Computed values

## ZnS2O7 in C2
HSE06 results
volume per atom: 16.0 Å³ per atom

## TbNiSb in P63/mmc
r2SCAN results
volume per atom: 21.1 Å³ per atom
expt.: TbNiSb (F-43m): volume = 21.11 Å³/atom (diffraction)